Calculated properties

r2SCAN-L gives cubic TiC a V/N of 10.2 Å3/atom. Measurements on it find a volume of 10.13 Å³/atom (diffraction).
r2SCAN+rVV10 gives MoO$_{2}$Cl$_{2}$ in Pmc2$_{1}$, no. 26 a V/N of 23.9 Å3/atom.
PBEsol gives GeSi3 in P3m1 (at 4 GPa) a V/N of 19.8 Å3/atom.
r2SCAN predicts that LaAgTe in P4/nmm (+1.5% uniaxial strain along [100]) has a V/N of 29.8 Å3/atom.
HSE12s predicts that Y$_{4}$Au$_{3}$Li in P4/mmm, no. 123 has a V/N of 23.9 Å3/atom.
PBEsol gives Sc2SnS4 in C2/m a V/N of 22.8 Å3/atom.
r2SCAN+D3(BJ)-ATM gives YP5 in P21/m a V/N of 20.1 Å3/atom.
r2SCAN predicts that SnGeSi$_{4}$ in Cm, no. 8 has a V/N of 22.6 Å3/atom.
r2SCAN+SOC gives In$_{2}$B$_{4}$As$_{3}$Sb$_{3}$ in P3m1, no. 156 a V/N of 20.5 Å3/atom.
r2SCAN gives PdLiIn$_{2}$ in Fm$\bar{3}$m, no. 225 a V/N of 17.6 Å3/atom.
PBEsol predicts that Zn$_{7}$Al in P$\bar{6}$m2, no. 187 has a V/N of 14.6 Å3/atom.
r2SCAN predicts that IrB in P4/nmm, no. 129 has a V/N of 10.7 Å3/atom.
PBEsol gives TiSiC$_{2}$ in P6$_{3}$mc, no. 186 a V/N of 11.6 Å3/atom.
MACE-MPA-0+D3(BJ) (machine-learned potential) predicts that Na2SICl3Br2 in Fmm2 (remark: doubtful: it relaxed to a cell whose proportions differ from the given one's by over 8%) has a V/N of 28.8 Å3/atom.
PET-OMat-S+D3(BJ) (machine-learned potential) gives ferroelectric LiNbO$_{3}$ (-0.5% biaxial strain parallel to (0001)) a V/N of 10.6 Å3/atom. As measured, unstrained LiNbO3 (R3c) has a volume of 10.61 Å³/atom (293 K, diffraction).
PET-OMat-S (machine-learned potential) gives AuMgBi in P3m1 a V/N of 24.5 Å3/atom.
PBEsol gives Rb$_{2}$Au$_{2}$HfS$_{4}$ in C222, no. 21 a V/N of 25.8 Å3/atom.
PBEsol gives LaTlO3 in P63/mmc a V/N of 16.3 Å3/atom.
PBEsol gives Sc4Au4Sn3Ge in P-43m a V/N of 21.5 Å3/atom.
PBEsol gives Mg$_{2}$IrAl$_{3}$ in R$\bar{3}$m, no. 166 a V/N of 16.6 Å3/atom.
PBEsol predicts that Ti2RuSi2 in P4/mbm has a V/N of 14.3 Å3/atom.
PBEsol predicts that SrTa$_{2}$O$_{6}$ in P4/mmm, no. 123 has a V/N of 13.7 Å3/atom. Measurements on SrTa2O6 (Pnma) find a volume of 13.12 Å³/atom (diffraction).
LDA+SOC predicts that FrKBr$_{2}$ in R$\bar{3}$m, no. 166 has a V/N of 38.7 Å3/atom.
PBEsol gives Zn$_{6}$Te$_{5}$O in P31m, no. 157 a V/N of 24.4 Å3/atom.